Simulation summary

With r2SCAN, we obtain for tetragonal ordered K1.5Na0.5Te (P-4m2) a theoretical direct band gap of 2.570 eV.
With HISS, we obtain for tetragonal Cu2FeSiS4 (I-42m) (remark: not the ground state) a hole effective mass (harmonic mean over directions) of 0.574 m_e and a highest spin moment of any atom of 3.599 μ_B. Experimentally, Cu2FeSiS4 (Pmn21) has an ordered moment of 2.9 μB (for Fe, 2 K, neutron powder diffraction).
With PET-OMAD-S (machine-learned potential), we obtain for In2AlSb3 (Cm) a lowest ω_opt(Γ) (< 0 if imaginary) of 37.34 cm⁻¹.
Calculations on cubic ordered Na2Se0.75S0.25 (Pm-3m) with PET-OMAD-S (machine-learned potential) yield a cell volume per atom of 25 Å³ per atom.
Calculations on TaNbGe2Si2 (Amm2) with r2SCAN+SOC yield a density of states within about 0.2 eV of the Fermi energy of 0.278 states/eV per atom.
Calculations on rhombohedral Cd5ZnSSe5 (R3) with rev-vdW-DF2 yield a theoretical bandgap energy of 0.6 eV.
Calculations on tetragonal Mn2PdGe (P4/mmm) with PET-OMat-S (machine-learned potential) yield an elastic stiffness c44 of 82.90 GPa, a polycrystalline Poisson's ratio ν (Hill average) of 0.284, a longitudinal acoustic velocity (polycrystalline average) of 4.383 km s⁻¹, a v_t (polycrystal) of 2.406 km s⁻¹ and a θ_D from elastic constants of 332.3 K.
Calculations on In2GaAsP2 (Cm) with PBEsol yield a cell volume per atom of 22 Å³ per atom.
Calculations on tetragonal Ag3Cu (I4/mmm) with r2SCAN yield a ρ_ab (phonon-limited, 300 K) of 2.286 micro-ohm cm, a phonon-induced electrical resistivity in the c direction at 300 K of 2.206 micro-ohm cm, a dimensionless electron–phonon coupling λ_el-ph of 0.166 and an electron mean free path λ (300 K) of 38.11 nm.
With HSE06, we obtain for zinc-blende gallium mononitride (at a pressure of 3 GPa) a theoretical bandgap energy of 3.1 eV. As measured, GaN (β, F-43m) at ambient pressure has a band gap of 3.23 eV (300 K, direct).
With MACE-MPA-0+D3(BJ) (machine-learned potential), we obtain for fluorite-type strontium dichloride (Fm-3m) (-0.8% uniaxial deformation along [110]) an E_strain of 0.186 meV atom⁻¹ and a σ (uniaxial, tension positive) of -0.263 GPa.
Calculations on tetragonal TaNi2Cu (I4/mmm) with LDA yield a density of states within about 0.2 eV of the Fermi energy of 0.811 states/eV per atom and a mean Fermi velocity ⟨v_F⟩ of 1.846 10⁵ m/s.